When NaTl2InBr4 (P2/m) is calculated with DD-r2SCANH, the calculated E_g is 2.83 eV.
When MgZn2SSe2 (I-4m2) (+1% biaxial strain in the (100) plane) is calculated with GLLB-SC, the calculated E_g is 3.26 eV.
We ran optB88-vdW on TiMoS3Se (Cm, no. 8) and found that its calculated E_g is 0.00 eV.
We ran DD-r2SCANH on Ga2Sc2AlN5 (R3m) and found that its calculated E_g is 1.98 eV.
When Ba3Sc2ZrO9 (P-3m1, no. 164) is calculated with HSEsol+SOC, the calculated E_g is 0.00 eV.
We ran HSE06 on FeAuF6 (R-3, no. 148) and found that its calculated E_g is 2.57 eV.
We ran HSE06 on Hf6NiGe2 (P-62m, no. 189) (+0.5% uniaxial strain along [0001]) and found that its calculated E_g is 0.00 eV.
We ran r2SCAN+D3(BJ)+SOC on V2NbMoC3 (R3m, no. 160) and found that its calculated E_g is 0.00 eV.
We ran r2SCAN+SOC on WPt (Pmma, no. 51) (on the lattice of TaPt) and found that its calculated E_g is 0.00 eV.
We ran HISS+SOC on Zr8AgAuIn2 (C2/m) (+3% biaxial strain in the (001) plane) and found that its calculated E_g is 0.00 eV.
We ran PBEsol on PtInSi (F-43m) and found that its calculated E_g is 0.00 eV.
When NbB3 (R-3m, no. 166) (on the lattice of MoB3) is calculated with vdW-DF3-opt2, the calculated E_g is 0.00 eV.
We ran HISS on Y6Co4NiPd (I4/mmm) (+2.4% uniaxial strain along [100], other dimensions held) and found that its calculated E_g is 0.00 eV.
We ran HSE06 on MnPdPt2O6 (Cmmm, no. 65) (remark: not the ground state; doubtful) and found that its calculated E_g is 1.57 eV.
When InAlPAs (R3m, no. 160) (+1% biaxial strain in the (0001) plane, other dimensions held) is calculated with DSH, the calculated E_g is 1.99 eV.
We ran Hartree-Fock on WMoS3Se (P3m1, no. 156) (+2.4% uniaxial strain along [0001]) and found that its calculated E_g is 5.43 eV.
We ran evGW@r2SCAN on cubic LaAlO3 (Pm-3m) and found that its calculated E_g is 5.54 eV. In experiments on LaAlO3 (amorphous), the band gap is 5.6 eV.
We ran HSE06 on TiGeSi2O8 (Immm) (-1.6% biaxial strain in the (001) plane) and found that its calculated E_g is 3.55 eV.
When Mg3BN3 (P4/mmm, no. 123) (-1% biaxial strain in the (001) plane) is calculated with N12-SX, the calculated E_g is 1.52 eV.
We ran rSCAN on CsLi2P (R-3m, no. 166) and found that its calculated E_g is 0.90 eV.
When beta-Si3N4 (P63/m) is calculated with PBEsol+D3, the calculated E_g is 4.19 eV. When Si3N4 (amorphous) is measured, the band gap is 5.0 eV (stoichiometric).
We ran r2SCAN+SOC on Ga3AlN2As2 (Cm, no. 8) and found that its calculated E_g is 0.00 eV.
When PbPtS3Te (P3m1) is calculated with r2SCAN+rVV10, the calculated E_g is 0.00 eV.
When AgCr4NiSe8 (F-43m, no. 216) is calculated with LDA (remark: doubtful), the calculated E_g is 0.00 eV.
When CaZrPbO5 (P-1, no. 2) (+2.4% uniaxial strain along [100], other dimensions held) is calculated with HSE06, the calculated E_g is 2.83 eV.
We ran MS2 on PtAlSi (P4/nmm, no. 129) (on the lattice of PtGaSi) and found that its calculated E_g is 0.00 eV.
When Al2GeS (I-42d, no. 122) is calculated with PBEsol+D3(BJ), the calculated E_g is 1.07 eV.
When BaSnN2 (I-42d, no. 122) is calculated with PBEsol, the calculated E_g is 1.47 eV.
We ran HSE06 on BiO2 (C2/c, no. 15) (remark: doubtful: this method may have relaxed the cell to another structure than the given one) and found that its calculated E_g is 2.54 eV. Experiment gives it an optical gap of 2.0 eV (at an unstated temperature).
We ran HSE06 on wurtzite ZnO (P63mc, no. 186) (-1.2% biaxial strain in the (10-10) plane) and found that its calculated E_g is 2.52 eV. When unstrained ZnO (wurtzite, P63mc) is measured, the band gap is 3.4 eV (300 K).
We ran HISS on Cd3Hg2Zn2Se7 (R3m, no. 160) and found that its calculated E_g is 1.18 eV.
When Sc4NiPt3Sb4 (P-43m) is calculated with r2SCAN50, the calculated E_g is 2.18 eV.